Crystal  Symmetry  System  Method  Remark  Result  experiment
L12 Co3Ti  -  (111)-oriented surface, film thickness 8.2 Å  GGA-PBEsol  -  average nearest-neighbor distance 2.455 Å; slab thickness between the outermost nuclei 6.163 Å; minimum nearest-neighbour distance 2.441 Å  -
Sb4Ga2Se6Te3  No. 8  -  PBE+D3(BJ)  -  calculated VBM–CBM gap 0.0 eV  -
PbSnSeTe  No. 129  (100)-oriented surface, film thickness 6.6 Å  GGA-PBEsol  -  E_vac − E_VBM 4.3 eV  -
ordered In0.2Ga0.8As  No. 82  -  GFN1-xTB (tight binding)  -  bulk modulus 60 GPa  -
indium arsenide InAs  No. 166  +0.8% biaxial strain in the (111) plane  GGA-PBEsol  -  lattice parameter along the a axis 4.030 Å; length of lattice vector c 9.686 Å  -
intermetallic VAl  No. 123  (110)-oriented surface, film thickness 15.1 Å  GGA-PBEsol  -  density of states N(E) averaged over approximately E_F ± 0.2 eV 0.755 states/eV per atom  -
intermetallic MnFePtNi  No. 160  (11-20)-oriented surface, film thickness 6.7 Å  MACE-MPA-0 (machine-learned potential)  not the ground state  surface energy γ 2.1 J m-2  -
scandium gallium oxide Sc5Ga3O12  No. 146  -  HSE  -  calculated VBM–CBM gap 5.6 eV  -
ordered Mg0.5Cd0.5Te  No. 160  -  GGA-PBE  -  lattice parameter along the a axis 4.636 Å; length of lattice vector c 22.63 Å; density 4.635 g/cm3; average nearest-neighbor distance 2.827 Å; minimum nearest-neighbour distance 2.818 Å  -
SnSi2Ge3  No. 119  (100)-oriented surface, H-terminated 6.1 Å slab  GGA-PBE  -  EA 3.5 eV  -
SnZrSrBaO6  No. 82  -  SCAN  -  E_mix (ref. Sr2ZrSnO6 and Ba2ZrSnO6, both I4/m) 10.67 meV per atom  -
fluorite-type Al2Cu  Fm-3m  (110) surface, 6.1 Å film  GGA-PBEsol  -  density of states N(E) averaged over approximately E_F ± 0.2 eV 0.438 states/eV per atom  -
hafnium zirconium titanium sulfide Hf2ZrTiS8  -  V_S^{×} (next to 1 Hf and 2 Ti) in a sheet, cell size N_atoms = 36  GGA-PBEsol  -  electron work function 5.2 eV  -
Hf2Ti2NbN5  Cm  -  GGA-PBEsol  -  lattice parameter along the a axis 10.23 Å; b 3.092 Å; length of lattice vector c 7.597 Å  -
zinc-blende CdTe  -  -  TASK  -  calculated VBM–CBM gap 2.0 eV  band gap 1.44 eV
Zr2CSi  No. 26  (010)-oriented surface, film thickness 15.1 Å  r²SCAN  -  surface energy γ 2.1 J m-2  -